Computed values

Bi₂Fe₄SO₈ (space group Pm), far pair by GGA-PBEsol (remark: not the ground state; doubtful) → pair interaction energy (negative = attractive) -1.836 eV
(100) Ta₂NbMo₈ surface (space group C2/m), 7.8 Å film by r²SCAN+SOC (remark: doubtful: it includes the strain energy of another functional's geometry) → surface energy σ 3.5 J/m²
HfGeO4 (space group P4/nbm), (100) surface, 7.6 Å film by TASK → conduction band minimum below the vacuum level 2.4 eV
ordered In₀.₂₅Al₀.₇₅P₀.₅Sb₀.₅ (space group P3m1) by DFT-LDA → calculated max. energy gap near EF 0.238 eV, calculated HOMO-LUMO gap 0.238 eV
Hf₂ZrC₂N (space group P3m1), B atom occupying a C lattice site (BC) (next to 6 Hf), 12.5% B by GGA-PBEsol → electronic density of states near the Fermi level (within about 0.4 eV) 0.186 states/eV per atom
LaZnGa₃ (space group P-1), neutral missing Zn atom (VZn), 30-atom cell, from the pure elements by r²SCAN → formation energy E_f 0.4 eV
(10-10) titanium orthosilicate surface (space group P6₃mc), 4.8 Å film by GGA-PBEsol → calculated band gap 1.0 eV
(110) MgZrZn₂ surface (space group Fm-3m), 6.9 Å film by AM05 → work function 3.7 eV
(11-20) KAgF₆ surface (space group R-3m), 3.8 Å film by DFT-LDA → calculated band gap 1.0 eV
Ti₃Sn (space group Pm-3m), Lu atom occupying a Ti lattice site (LuTi), 1 in 24 by r²SCAN+SOC → electronic density of states near the Fermi level (within about 0.4 eV) 1.318 states/eV per atom
In₃Sn (space group Pm-3m) by r²SCAN → lattice parameter a 4.739 Å
Hf₂TiV₂S₁₀ (space group P-3m1), Bi atom occupying a vanadium lattice site (Bi_V), 1 in 6 by r²SCAN+rVV10 (remark: doubtful: the cells may differ in a second way, such as a distortion that only some of them made, so their differences needn't come from the stated change) → electronic density of states near the Fermi level (within about 0.4 eV) 0.265 states/eV per atom, spin polarization near EF 74.21 %, max. atomic spin moment ms 1.385 Bohr magnetons
Ga₃NAs₂ (space group Pmm2), neutral missing As atom (VAs) (site 1 of 3), 24-atom cell by PBE0 (remark: doubtful) → net spin magnetisation per cell 0.000 Bohr magnetons, max. atomic spin moment ms 0.000 Bohr magnetons
Pt₂PdTe₆ (space group P-31m) by GGA-PBEsol → softest optical mode frequency at q = 0 (negative if unstable) 79.81 cm⁻¹
IrNiSe₄ (space group C2/m), 2D sheet, 2 layers by rVV10 → work function 5.4 eV
ordered Sc₃PTe₁.₅S₀.₅ (space group P-1), N atom occupying a P lattice site (NP), 1 in 6 by r²SCAN → electronic density of states near the Fermi level (within about 0.4 eV) 0.422 states/eV per atom
chalcopyrite-type zinc germanium phosphide, B atom occupying a Ge lattice site (BGe), 1 in 8 by GGA-PBEsol → calculated max. energy gap near EF 1.050 eV, calculated HOMO-LUMO gap 0.000 eV; vs measured: undoped ZnGeP2 (I-42d): band gap 2.0 eV (single crystal, absorption edge and electroreflectance)
MoRu (space group C2), (100) surface, 7.0 Å film by GGA-PBEsol → electronic density of states near the Fermi level (within about 0.2 eV) 1.082 states/eV per atom
1T'-TaTe2 (space group C2/m), La substituting for Ta (site 2 of 2), 11.1% La by r²SCAN+D3(BJ) (remark: doubtful: the cells may differ in a second way, such as a distortion that only some of them made, so their differences needn't come from the stated change) → electronic density of states near the Fermi level (within about 0.4 eV) 0.436 states/eV per atom
(110) MgTaPt₂ surface (space group P4/mmm), 12.1 Å film by r²SCAN → work function 4.5 eV
(100) V₅Au surface (space group Cmmm), 8.7 Å film by r²SCAN → surface energy σ 2.5 J/m²
(11-20) CdAl₄Sb₄S surface (space group R3m), 6.5 Å film by mBEEF (remark: doubtful: it includes the strain energy of another functional's geometry) → surface energy σ 0.6 J/m²
SrLaPSe (space group R3m), neutral Sr antisite on the La site (SrLa), 28-atom cell by MS0 → calculated max. energy gap near EF 1.441 eV, calculated HOMO-LUMO gap 0.000 eV
La2Cu5PdNi4 (space group Cmmm) by r²SCAN → ΔHf -0.3 eV atom⁻¹
CrPO₅ (space group P4/n), 2D sheet, 2 layers by r²SCAN+rVV10 → max. atomic spin moment ms 0.877 Bohr magnetons
CuAg₃Ge₂S₆ (space group P1) by BEEF-vdW (remark: doubtful: it includes the strain energy of another functional's geometry) → mixing enthalpy with respect to Cc Cu₂GeS₃ and Cc Ag₂GeS₃ 5.262 meV atom⁻¹
MgCdZn2Te4 (space group I-4), V substituting for Zn (site 1 of 2), 1 in 8 by r²SCAN+rVV10 (remark: doubtful: the run may have ended in a false, metastable or unconverged electronic or spin state) → calculated max. energy gap near EF 0.685 eV, calculated HOMO-LUMO gap 0.000 eV
Sc₂CuAgO₄ (space group P2/m) by HSE → theoretical density 5.033 g cm⁻³, nearest-neighbor distance averaged over all atoms 1.987 Å, mean nearest-neighbour (NN) distance of copper for a coordination number of 2 1.877 Å, mean nearest-neighbour (NN) distance of silver for a coordination number of 2 2.032 Å
Hf2ZrN (space group Pnna) by PET-MAD-S 1.6 (machine-learned potential) → bulk modulus B0 128 GPa
CaMgP₂Te₃Se₃ (space group P1) by DFT-LDA (remark: doubtful: it includes the strain energy of another functional's geometry) → ΔHf -0.6 eV atom⁻¹
Ta₆CrGa (space group Pm-3) by r²SCAN → C44 81.43 GPa, max. atomic spin moment ms 2.487 Bohr magnetons, Poisson's ratio (Voigt–Reuss–Hill average) 0.282, polycrystalline longitudinal sound velocity 4.659 km s⁻¹, S-wave velocity of the polycrystalline material 2.567 km s⁻¹, θD^el 330.8 K
(010) Li₂NbO₃ surface (space group C2/m), 4.4 Å film by r²SCAN → conduction band minimum below the vacuum level 2.2 eV